compound, space group, theory, remark, result, expt.
monoclinic Ti3O5(OH)2, C2/m, r²SCAN+D3, -, lattice constant a 15.774 angstrom; lattice parameter b 3.723 angstrom; length of lattice vector c 9.413 angstrom; β 98.31 °, -
LuRh2 Laves phase, -, r²SCAN0, -, lattice constant a 7.374 angstrom, a = 7.416 Å (diffraction)
hexagonal W5B21, P63/m, optB86b-vdW, -, lattice constant a 8.990 angstrom; length of lattice vector c 6.359 angstrom, -
β-FeSe, P4/nmm, revTPSS, -, lattice constant a 3.630 angstrom; length of lattice vector c 5.861 angstrom, "a = 3.774, c = 5.526 Å (tetragonal, polycrystal, X-ray powder diffraction)"
PbCl2-type SnCl2, -, BLYP, it relaxed far from the starting structure, lattice constant a 8.268 angstrom; lattice parameter b 4.352 angstrom; length of lattice vector c 17.791 angstrom, "a = 7.793, b = 4.43, c = 9.207 Å (diffraction, on the paper's own axes)"
Heusler Ni2MnIn, -, HSE06+D3, D3 may have made this false, lattice constant a 6.032 angstrom, "a = 6.071 Å (L2_1, X-ray diffraction)"
alpha-BeH2, Ibam, revTPSS, -, lattice constant a 4.095 angstrom; lattice parameter b 8.942 angstrom; length of lattice vector c 7.657 angstrom, "a = 4.16, b = 9.082, c = 7.707 Å (diffraction, on the paper's own axes)"
phenacite-type Ge3N4, -, r2SCAN meta-GGA, -, lattice constant a 8.044 angstrom; length of lattice vector c 3.080 angstrom, "a = 8.038, c = 3.074 Å (β)"
PtHg, P4/mmm, MS2, -, lattice constant a 2.962 angstrom; length of lattice vector c 3.888 angstrom, "a = 2.971, c = 3.825 Å (diffraction)"
orthorhombic Ba2YInTe5, Cmc21, HSE06 hybrid DFT, -, lattice constant a 4.542 angstrom; lattice parameter b 20.396 angstrom; length of lattice vector c 14.315 angstrom, "a = 4.514, b = 20.087, c = 14.093 Å (153 K, diffraction, on the paper's own axes)"
ZrSeS, P3m1, B3LYP, it relaxed far from the starting structure, lattice constant a 3.800 angstrom; length of lattice vector c 10.232 angstrom, -
BiCu3S3, P212121, r²SCAN0, -, lattice constant a 6.741 angstrom; lattice parameter b 7.853 angstrom; length of lattice vector c 10.364 angstrom, "a = 6.716, b = 7.723, c = 10.395 Å (diffraction, on the paper's own axes)"
hexagonal CdS, -, HSE06 hybrid DFT, -, lattice constant a 4.173 angstrom; length of lattice vector c 6.764 angstrom, "a = 4.14, c = 6.71 Å (wurtzite, 300 K)"
orthorhombic LaRh, Cmcm, HSE06 hybrid DFT, -, lattice constant a 3.948 angstrom; lattice parameter b 10.769 angstrom; length of lattice vector c 4.378 angstrom, -
hexagonal DyCuGe, P63mc, optB88-vdW, -, lattice constant a 4.252 angstrom; length of lattice vector c 7.236 angstrom, "a = 4.231, c = 7.179 Å (polycrystal, 300 K, powder XRD)"
cubic Fe3Si, Fm-3m, HSEsol, -, lattice constant a 5.679 angstrom, a = 5.653 Å